DFT results

compound & space group & case & method & remark & work function [eV] & experiment \\
\hline
(101)-oriented tetragonal Re2B surface & I4/mcm & 7.0 Å film & LDA & - & 4.90 & - \\
trigonal ZrSeTe & P3m1 & 2D slab, 1 layer & PBE+SOC & doubtful & 4.86 & - \\
Mo & - & (001) film, about 8 Å thick, with Au for the outermost Mo & r²SCAN & - & 5.04 & - \\
orthorhombic zirconium diarsenide (ZrAs2) & Pnma & (001)-oriented surface, 18.0 Å film & PBEsol & - & 4.28 & - \\
L10 NiCu & P4/mmm & (110) surface, 10.5 Å film & PBEsol & - & 4.98 & - \\
cubic nickel(II) oxide (NiO) & Fm-3m & (001)-oriented surface, 4.1 Å film & PBEsol & not the ground state & 4.50 & NiO (Fm-3m): work function = 4.87 eV (Richardson constant A = 9.1e-2 A/cm2/K2, thermionic emission) \\
(11-20)-oriented hexagonal ordered Ta0.5Nb0.5N surface & P-6m2 & 7.4 Å film & r2SCAN+SOC & - & 4.04 & - \\
(010)-oriented orthorhombic ThWB4 surface & Cmmm & 4.8 Å film & PBEsol & - & 3.26 & - \\
L10 PtNi & P4/mmm & (110) surface, 3.8 Å film & PBE & - & 5.12 & - \\
C40 TaSi2 & P6422 & (0001) surface, 8.7 Å film & LDA & - & 4.42 & TaSi2 (P6222): work function = 4.71 eV (298 K) \\
(11-20)-oriented hexagonal MoRh surface & P-6m2 & 4.1 Å film & PBE & - & 4.54 & - \\
(010)-oriented orthorhombic ordered Zr0.5Ti0.5FeH surface & Amm2 & 9.0 Å film & r²SCAN & doubtful & 3.50 & - \\
In4Te3 & R-3m & (10-11) surface, 3.7 Å film & r²SCAN & - & 4.50 & - \\
(001)-oriented rock salt hafnium monocarbide surface & - & 4.7 Å film & PBE & - & 3.09 & HfC (Fm-3m): work function = 3.4 eV \\
3R-niobium diselenide & R3m & 2D slab, 1 layer & LDA & - & 5.89 & NbSe2 (P63/mmc): work function = 5.9 eV \\
(110)-oriented tetragonal TiWRh2 surface & P4/mmm & 7.9 Å film & PBEsol & - & 4.34 & - \\
CaNiZnP2 & I-4m2 & (100) surface, 3.9 Å film & PBE+rVV10L & - & 4.40 & - \\
(001)-oriented orthorhombic Ag2CuAl2 surface & Immm & 6.8 Å film & PBE & - & 4.32 & - \\
(11-20)-oriented trigonal HfTaNbC3 surface & P3m1 & 4.8 Å film & r²SCAN & - & 3.80 & - \\
hexagonal FeGe & P6/mmm & (10-10) surface, 15.6 Å film & r²SCAN & doubtful & 4.45 & - \\
MnFePdSi & - & thin film exposing the (110) face, about 8 Å thick, with Cr for the outermost Fe & r²SCAN & - & 4.45 & - \\
(0001)-oriented hexagonal Ag3Cd surface & P6_3/mmc & 4.8 Å film & PBEsol & - & 4.52 & - \\
cubic indium (In) & Im-3m & (110)-oriented surface, 13.5 Å film & PBE+D3 & - & 3.82 & In (tetragonal, In type, I4/mmm): work function = 4.08 eV \\
V4GaS8 & F-43m & (001) surface, 9.6 Å film & r²SCAN & doubtful & 5.26 & - \\